{"compound": "S1 Se1 Th1", "space_group": "P2₁/c, no. 14", "method": "hybrid DFT (HSE06)", "calculated smallest valence-to-conduction band separation at the same k-point [eV]": 2.87}
{"compound": "NaPF6", "space_group": "P312", "method": "hybrid DFT (HSE06)", "calculated smallest valence-to-conduction band separation at the same k-point [eV]": 10.13}
{"compound": "LiBN2H6", "space_group": "C2", "method": "hybrid DFT (HSE06)", "calculated smallest valence-to-conduction band separation at the same k-point [eV]": 5.56, "density ρ [g/cm^3]": 1.01, "E_hull (compound itself excluded from the hull) [meV per atom]": 43}
{"compound": "Cl6 Cr1 Ru1", "space_group": "P2/c, no. 13", "method": "r²SCAN+U", "calculated smallest valence-to-conduction band separation at the same k-point [eV]": 0.59}
{"compound": "Br4 Pt1", "space_group": "Fdd2, no. 43", "method": "HSE06+D3", "calculated smallest valence-to-conduction band separation at the same k-point [eV]": 0.88, "density ρ [g/cm^3]": 6.71}
{"compound": "Au1 B1 F4", "space_group": "Cmcm, no. 63", "method": "hybrid DFT (HSE06)", "calculated smallest valence-to-conduction band separation at the same k-point [eV]": 2.44}
{"compound": "Ba5 P4", "space_group": "Cmce, no. 64", "method": "hybrid DFT (HSE06)", "calculated smallest valence-to-conduction band separation at the same k-point [eV]": 1.74}
{"compound": "Ca1 Ge1 Mn3 O8", "space_group": "Cm, no. 8", "method": "r²SCAN+U", "calculated smallest valence-to-conduction band separation at the same k-point [eV]": 1.80}
{"compound": "SrZnO2", "space_group": "Pnma", "measured": "SrZnO2 (Pnma): band gap 3.95 eV (nanostructure, optical absorption edge)", "method": "r²SCANh", "calculated smallest valence-to-conduction band separation at the same k-point [eV]": 3.67, "density ρ [g/cm^3]": 5.62, "E_hull (compound itself excluded from the hull) [meV per atom]": -13}
{"compound": "S2 Ti1", "space_group": "Pnma, no. 62", "method": "DFT (PBE)", "calculated smallest valence-to-conduction band separation at the same k-point [eV]": 0.60}
{"compound": "As2 Cd1 Ge1 K1", "space_group": "P-1, no. 2", "method": "hybrid DFT (HSE06)", "calculated smallest valence-to-conduction band separation at the same k-point [eV]": 1.44}
{"compound": "Cl1 Cr1 Li2 S2", "space_group": "R-3m, no. 166", "method": "DFT (r2SCAN)", "calculated smallest valence-to-conduction band separation at the same k-point [eV]": 2.05}
{"compound": "K2AgFeI6", "space_group": "C2", "method": "r²SCAN+rVV10", "calculated smallest valence-to-conduction band separation at the same k-point [eV]": 0.90}
{"compound": "Bi1 Cs2 F6 K1", "space_group": "I4/m, no. 87", "method": "hybrid DFT (HSE06)", "calculated smallest valence-to-conduction band separation at the same k-point [eV]": 6.52}
{"compound": "F3 Pd1", "space_group": "R-3, no. 148", "method": "hybrid DFT (HSE06)", "calculated smallest valence-to-conduction band separation at the same k-point [eV]": 3.17, "density ρ [g/cm^3]": 5.02}
{"compound": "Cs2YSb2", "space_group": "Immm", "method": "hybrid DFT (HSE06)", "calculated smallest valence-to-conduction band separation at the same k-point [eV]": 0.78}
{"compound": "Cd1 Na2 S4 Si1", "space_group": "Pmn2₁, no. 31", "method": "hybrid DFT (HSE06)", "calculated smallest valence-to-conduction band separation at the same k-point [eV]": 3.18, "density ρ [g/cm^3]": 2.66, "E_hull (compound itself excluded from the hull) [meV per atom]": 27}
{"compound": "Be1 Cl4 Li2", "space_group": "I-4, no. 82", "method": "r²SCANh", "calculated smallest valence-to-conduction band separation at the same k-point [eV]": 7.62, "density ρ [g/cm^3]": 1.89, "E_hull (compound itself excluded from the hull) [meV per atom]": 20}
{"compound": "BaSrAsI", "space_group": "R3m", "method": "DFT (r2SCAN)", "calculated smallest valence-to-conduction band separation at the same k-point [eV]": 1.72}
{"compound": "costibite CoSbS", "space_group": "Pmn21", "measured": "CoSbS (Pbca): band gap 0.69 eV (thermal gap from high-temperature resistivity, Arrhenius fit of resistivity)", "method": "hybrid DFT (HSE06)", "calculated smallest valence-to-conduction band separation at the same k-point [eV]": 1.11}
{"compound": "F3 Ni2 O1", "space_group": "Amm2, no. 38", "method": "hybrid DFT (HSE06)", "calculated smallest valence-to-conduction band separation at the same k-point [eV]": 2.56, "density ρ [g/cm^3]": 4.76}
{"compound": "Ba1 Mn1 O2", "space_group": "P3₁21, no. 152", "method": "hybrid DFT (HSE06)", "calculated smallest valence-to-conduction band separation at the same k-point [eV]": 2.57}
{"compound": "O6 Pb1 Sn5", "space_group": "P4mm, no. 99", "method": "hybrid DFT (HSE06)", "calculated smallest valence-to-conduction band separation at the same k-point [eV]": 2.12, "density ρ [g/cm^3]": 6.60, "E_hull (compound itself excluded from the hull) [meV per atom]": 82}
{"compound": "Al1 F4 Rb1", "space_group": "P-62m, no. 189", "method": "hybrid DFT (HSE06)", "calculated smallest valence-to-conduction band separation at the same k-point [eV]": 9.47}